Simulation summary

In experiments on ZnS (sphalerite, F-43m), the band gap is 3.8 eV (p-type). At the LC-ωPBE level, ZnS [P3m1] (+5.4% [0001]/[1$\bar{1}$00] shear strain) shows a calculated E$_{g}$^dir of 8.288 eV.
According to TPSSh, MgZn$_{5}$Te$_{6}$ [P3m1] (under biaxial strain of +1.6% in the (10$\bar{1}$0) plane) has a calculated E$_{g}$^dir of 1.928 eV.
Measurements on HfO2 (P21/c) find a smallest direct gap of 5.61 eV (monoclinic, powder, 300 K, diffuse reflectance). According to PBE0, monoclinic HfO$_{2}$ has a calculated E$_{g}$^dir of 6.527 eV.
According to DD-RSH-CAM, CsBrF$_{6}$ [R$\bar{3}$m] (same cell size and shape as CsClF$_{6}$) has a calculated E$_{g}$^dir of 7.768 eV.
According to r²SCAN+D3(BJ)-ATM, orthorhombic perovskite LaYO$_{3}$ (under an applied pressure of 6 GPa) has a calculated E$_{g}$^dir of 5.052 eV.
According to HSE06, Ga$_{4}$AlBN$_{6}$ [R3] (-1% [0001] uniaxial strain) has a calculated E$_{g}$^dir of 4.169 eV.
According to HSE06, In$_{2}$GaAlP$_{4}$ [P3m1] has a calculated E$_{g}$^dir of 1.621 eV.
At the MS-B86bl level, Bi$_{3}$AsS$_{3}$Te$_{3}$ [Pm] shows a calculated E$_{g}$^dir of 0.537 eV.